* monoclinic CrVS₄ (space group C2/m, monoclinic): DFT (r2SCAN) enthalpy of formation -0.9 eV per atom
* CaCu3Ge4O12 (space group Im-3): DFT (r2SCAN) maximum on-site magnetic moment 0.68 μ_B, μ_0M_s 0.19 T, ferromagnetic stabilization energy relative to the lowest competing magnetic order 1 meV per magnetic atom; vs expt.: ordered moment 1.1 μB (polycrystal, for Cu, 5 K, SQUID saturation magnetization per Cu)
* Sr2InTaO6 (space group R32): DFT (r2SCAN) cell volume per atom 14 Å³ per atom; vs expt.: Sr2InTaO6 (C2/m): volume 13.61 Å³/atom (diffraction)
* SrEuSi4 (space group I-4m2): DFT (r2SCAN) total magnetic moment per atom 0.0 μB/atom
* rhombohedral Li₃Cr₃S₄I₄ (space group R3m, rhombohedral): DFT (r2SCAN) enthalpy of formation -1.0 eV per atom
* rhombohedral NaBrF₂ (space group R-3m, rhombohedral): DFT (PBE) cell volume per atom 19 Å³ per atom
* monoclinic Li₅AlS₄ (space group P2₁/m, monoclinic): r²SCANh computed Eg (direct) 4.97 eV, mass density 1.90 g/cm3, E_hull (compound itself excluded from the hull) 10 meV per atom
* Eu(SCN)2 (space group C2/c): DFT (r2SCAN) mass density 3.45 g/cm3, E_hull (compound itself excluded from the hull) 198 meV per atom, cohesive energy of the solid 5.24 eV per atom
* cubic BaAcSn₂ (space group Fm-3m, cubic): r²SCAN+rVV10 total magnetic moment per atom 0.0 μB/atom
* orthorhombic sodium tantalate (space group Pnma, orthorhombic): DFT (PBE) cell volume per atom 12 Å³ per atom; vs expt.: volume 12.54 Å³/atom (diffraction)
* CaZrTeO6 (space group Pna21): DFT (r2SCAN) enthalpy of formation -2.6 eV per atom
* trigonal lithium perrhenate (space group P31c, trigonal): r²SCAN+rVV10 total magnetic moment per atom 0.0 μB/atom
* orthorhombic Ra₂AgO₃ (space group Immm, orthorhombic): DFT (r2SCAN) enthalpy of formation -1.9 eV per atom
* NiAuF5 (space group P4/mmm): r²SCAN+U computed Eg (direct) 1.59 eV
* tetragonal TlLaMnO₄ (space group P4/nmm, tetragonal), double counting: following, kelvin: 600: PBEsol+DMFT at 600 K magnetic-ion PDOS normalized to the total DOS at the poorer DMFT gap edge (0 when the gap is absent or determined by a wide band) 43 %
* trigonal KLi₂NbO₄ (space group P3₁21, trigonal): r²SCANh enthalpy of formation -2.5 eV per atom